Computed values

| compound | space group | functional | remark | result | measured |
|---|---|---|---|---|---|
| tetragonal CuCl | P4/nmm, tetragonal | DFT (LDA) | without LO-TO splitting | top optical phonon 267 cm⁻¹ | CuCl (F-43m): highest zone-centre phonon 173 cm⁻¹ (single crystal, 80 K, Raman) |
| tetragonal YScAlN3 | I4mm, tetragonal | DFT (PBEsol) | - | theoretical band gap 0.32 eV | - |